Calculated properties

DFT-r2SCAN predicts that chalcopyrite copper aluminium diselenide (biaxially strained by +1% in the (100) plane) (remark: without LO-TO splitting) has a highest Γ-point phonon frequency of 365 1/cm.

DFT-r2SCAN predicts that cubic TaRuSb (space group F-43m) (remark: without LO-TO splitting) has a highest Γ-point phonon frequency of 233 1/cm.

DFT-PBEsol gives trigonal Cd3Hg3S2Se4 (space group P-3m1) (remark: without LO-TO splitting) a highest Γ-point phonon frequency of 244 1/cm.

MACE-MPA-0 (machine-learned potential) predicts that tetragonal CuAuSn (space group I4/mmm) (+3% axial strain in the [110] direction) (remark: without LO-TO splitting) has a highest Γ-point phonon frequency of 161 1/cm.

DFT-PBEsol gives tetragonal LaTi2Ni (space group P4/mmm) (in the LaSc2Ni lattice) (remark: without LO-TO splitting) a highest Γ-point phonon frequency of 192 1/cm.

vdW-DF-C09 predicts that tetragonal Ba2IrH5 (space group I4mm) (remark: without LO-TO splitting) has a highest Γ-point phonon frequency of 1890 1/cm.

DFT-PBEsol gives triclinic MgGaAlSeSTe2 (space group P1) (biaxially strained by +1.5% in the (010) plane) (remark: without LO-TO splitting) a highest Γ-point phonon frequency of 391 1/cm.

MACE-MPA-0+D3(BJ) (machine-learned potential) gives tetragonal AcZn2VN4 (space group I-42m) (remark: without LO-TO splitting) a highest Γ-point phonon frequency of 769 1/cm.

DFT-HSE06 gives L12 FePd3 (10 GPa) (remark: without LO-TO splitting) a highest Γ-point phonon frequency of 245 1/cm.

DFT-r2SCAN predicts that rhombohedral Cu3TaS3Te (space group R3m) (strained +2.25% in shear between [0001] and [1-100]) (remark: without LO-TO splitting) has a highest Γ-point phonon frequency of 417 1/cm.

CHGNet 0.3.0 (machine-learned potential) gives rhombohedral Pb2MgSnTe4 (space group R3m) (biaxially strained by +1% in the (11-20) plane) (remark: without LO-TO splitting) a highest Γ-point phonon frequency of 150 1/cm.

DFT-r2SCAN predicts that tetragonal FrCs4HBr4 (space group I4/m) (remark: without LO-TO splitting) has a highest Γ-point phonon frequency of 401 1/cm.

HISS gives V3Hg (space group Pm-3n) (remark: doubtful; without LO-TO splitting) a highest Γ-point phonon frequency of 298 1/cm.

DFT-PBEsol gives NiAs-type SnCu (+2% biaxial strain parallel to (0001), zero out-of-plane strain) (remark: without LO-TO splitting) a highest Γ-point phonon frequency of 229 1/cm.

Experiment gives unstrained GdVO4 (I41/a) a highest zone-centre phonon of 830 cm⁻¹ (Raman). HISS predicts that tetragonal gadolinium orthovanadate (space group P4/nbm) (-2% axial strain in the [110] direction) (remark: without LO-TO splitting) has a highest Γ-point phonon frequency of 885 1/cm.

PET-MAD-S 1.6 (machine-learned potential) predicts that tetragonal BaCdIn3 (space group I-4m2) (-1% axial strain in the [100] direction) (remark: without LO-TO splitting) has a highest Γ-point phonon frequency of 159 1/cm.

DFT-PBEsol predicts that orthorhombic Cu3TaS2Te2 (space group Cmm2) (+3% axial strain in the [010] direction) (remark: without LO-TO splitting) has a highest Γ-point phonon frequency of 404 1/cm.

DFT-r2SCAN predicts that triclinic Ag2ScGaSSe3 (space group P1) (remark: without LO-TO splitting) has a highest Γ-point phonon frequency of 349 1/cm.

DFT-PBEsol predicts that Pd5Pb (space group C2/m) (remark: without LO-TO splitting) has a highest Γ-point phonon frequency of 207 1/cm.

DFT-PBEsol gives monoclinic Pb3Ge3S2Se2Te2 (space group Cm) (in the Sn3Ge3S2Se2Te2 lattice) (remark: without LO-TO splitting) a highest Γ-point phonon frequency of 235 1/cm.

DFT-r2SCAN predicts that trigonal MgHgZnSe3 (space group P3m1) (remark: without LO-TO splitting) has a highest Γ-point phonon frequency of 295 1/cm.

DFT-r2SCAN predicts that tetragonal V2Ru3Zn (space group P4/mmm) (uniaxial [001] strain of -2.4%, laterally clamped) (remark: without LO-TO splitting) has a highest Γ-point phonon frequency of 328 1/cm.

DFT-PBEsol predicts that Ti2BTe (space group R-3m) (on the lattice of Hf2BTe) (remark: without LO-TO splitting) has a highest Γ-point phonon frequency of 456 1/cm.

rVV10 predicts that ZrNBr (space group R-3m) (remark: without LO-TO splitting) has a highest Γ-point phonon frequency of 575 1/cm.

DFT-PBEsol predicts that monoclinic Li2YBiTe4 (space group P2/m) (remark: without LO-TO splitting) has a highest Γ-point phonon frequency of 218 1/cm.

DFT-r2SCAN predicts that monoclinic Na3LiSr2O4 (space group Cm) (biaxially strained by -2% in the (100) plane) (remark: without LO-TO splitting) has a highest Γ-point phonon frequency of 492 1/cm.

HISS gives tetragonal BaCuGaSi2 (space group I-4m2) (remark: without LO-TO splitting) a highest Γ-point phonon frequency of 395 1/cm.

When unstrained Bi (rhombohedral, R-3m) is measured, the highest zone-centre phonon is 90 cm⁻¹ (single crystal, 300 K, Raman scattering). BEEF-vdW gives rhombohedral elemental bismuth (space group R-3m) (-1.5% axial strain in the [1-100] direction) (remark: without LO-TO splitting) a highest Γ-point phonon frequency of 108 1/cm.

EAM (force field) gives orthorhombic Mo2PtCo (space group Pmm2) (remark: without LO-TO splitting) a highest Γ-point phonon frequency of 209 1/cm.

PET-OMat-S (machine-learned potential) gives In5AlN3P3 (space group P3m1) (remark: without LO-TO splitting) a highest Γ-point phonon frequency of 665 1/cm.

HSE12 gives LaPtSi (space group I41md) (remark: without LO-TO splitting) a highest Γ-point phonon frequency of 324 1/cm.

DFT-PBEsol gives MgZn4Se5 (space group I-4m2) (-4.5% biaxial strain in the (001) plane, other dimensions held) (remark: without LO-TO splitting) a highest Γ-point phonon frequency of 380 1/cm.